Computed values

With PET-OMat-S (machine-learned potential), we obtain for CrN2V [Pmm2] a V/N of 8 Å³ per atom.
Calculations on TaZr3Si2Ge2 [Pm] with PET-MAD-S 1.6 (machine-learned potential) yield a V/N of 17 Å³ per atom.
With GFN1-xTB (tight binding), we obtain for C6GeSi5 [P3m1] a V/N of 11 Å³ per atom.
As measured, unstrained BP (F-43m) has a volume of 11.77 Å³/atom (diffraction). With PBE+D3(BJ), we obtain for zincblende BP [F-43m] (uniaxially strained by -1% along [110]) a V/N of 12 Å³ per atom.
With LDA, we obtain for CdMg4O6Zn [P2/m] (at 8 GPa) (remark: doubtful: the cell isn't fully relaxed) a V/N of 9 Å³ per atom.
Calculations on In4SSe3 [P-3m1] (17% unlike-species pairs, P-3m1 ordering) with PET-OMAD-S+D3(BJ) (machine-learned potential) yield a V/N of 27 Å³ per atom.
Measurements on LaB6 (Pm-3m) at ambient pressure find a volume of 10.26 Å³/atom (diffraction). With PBEsol, we obtain for LaB6 [Pm-3m] (at 10 GPa) a V/N of 10 Å³ per atom.
Experimentally, HfO2 (Fm-3m) has a volume of 11.15 Å³/atom (diffraction). Calculations on cubic HfO2 [Fm-3m] with PET-OMat-S (machine-learned potential) yield a V/N of 11 Å³ per atom.
Calculations on AsGaInSb [Pmm2] (under biaxial strain of -0.75% in the (010) plane) with PET-OMat-S (machine-learned potential) yield a V/N of 30 Å³ per atom.
With PBE+U, we obtain for CoNaO4Ti [Pnma] a V/N of 11 Å³ per atom.
Calculations on AgCd2FeTe4 [Cm] with PBE yield a V/N of 33 Å³ per atom.
Calculations on CuP3Pb4 [P-6m2] (at 1 GPa) with PET-OMat-S (machine-learned potential) yield a V/N of 26 Å³ per atom.
In experiments on Hg2La (P6/mmm), the volume is 25.83 Å³/atom (diffraction). Calculations on Hg2La [P6/mmm] with WC yield a V/N of 25 Å³ per atom.
Calculations on CuPt-ordered AlAs2Ga [R3m] (under biaxial strain of +2.4% in the (0001) plane) with SCAN yield a V/N of 24 Å³ per atom.
Experimentally, HfN (Fm-3m) has a volume of 11.53 Å³/atom (diffraction). Calculations on delta-HfN with r²SCAN+SOC yield a V/N of 11 Å³ per atom.
With SevenNet-l3i5 (machine-learned potential), we obtain for HfO4Zr [P-4m2] (uniaxially strained by +1.6% along [001]) a V/N of 12 Å³ per atom.
In the lab, O2Ta (I41/a) at ambient pressure shows a volume of 11.31 Å³/atom (diffraction). With PET-OMAD-S (machine-learned potential), we obtain for rutile O2Ta (at 6 GPa) a V/N of 11 Å³ per atom.
Calculations on AlBNSb [P-6m2] with r²SCAN+D3(BJ) yield a V/N of 18 Å³ per atom.
In the lab, BN (P63/mmc) shows a volume of 9.04 Å³/atom (diffraction). With LDA, we obtain for h-BN [P6_3/mmc] a V/N of 9 Å³ per atom.
With PBE+U, we obtain for CoF10Mg2Sr2 [C2/m] a V/N of 13 Å³ per atom.
With PBE+U, we obtain for Cr2O4Sn [Ama2] a V/N of 17 Å³ per atom.
Experimentally, unstrained Ni3O6Te (R3) has a volume of 10.37 Å³/atom (292 K, diffraction). With SevenNet-0 (machine-learned potential), we obtain for Ni3O6Te [R3] (under biaxial strain of -2% in the (0001) plane) a V/N of 10 Å³ per atom.
Calculations on CaSrZrSnO6 [F-43m] with rVV10 yield a V/N of 14 Å³ per atom.
Experimentally, unstrained MnSiN2 (Pna21) has a volume of 10.89 Å³/atom (diffraction). With PBEsol, we obtain for MnSiN2 [Pna21] (-1% biaxial strain in the (010) plane) a V/N of 10 Å³ per atom.
With MACE-MPA-0 (machine-learned potential), we obtain for CNbSiW [P4/mmm] a V/N of 13 Å³ per atom.
With PBEsol, we obtain for BeCd5Se6 [P-3m1] a V/N of 21 Å³ per atom.
Calculations on Li2O3 [C2/m] with SevenNet-l3i5 (machine-learned potential) yield a V/N of 10 Å³ per atom.
Experimentally, Cs2I6Sn (Fm-3m) has a volume of 43.67 Å³/atom (293 K, diffraction). With PET-OMat-S (machine-learned potential), we obtain for Cs2I6Sn [Fm-3m] a V/N of 49 Å³ per atom.
With PBE+D3(BJ), we obtain for AgBiO2 [P4mm] a V/N of 15 Å³ per atom.
With vdW-DF, we obtain for Cu3BrI2 [Cm] (Imm2 order) a V/N of 28 Å³ per atom.
Calculations on C2Ge2PbSi3 [P3m1] (at 4 GPa) with LDA yield a V/N of 15 Å³ per atom.
With PBE, we obtain for CrMoNi2 [P4/mmm] (under biaxial strain of +1.2% in the (001) plane) (remark: doubtful) a V/N of 12 Å³ per atom.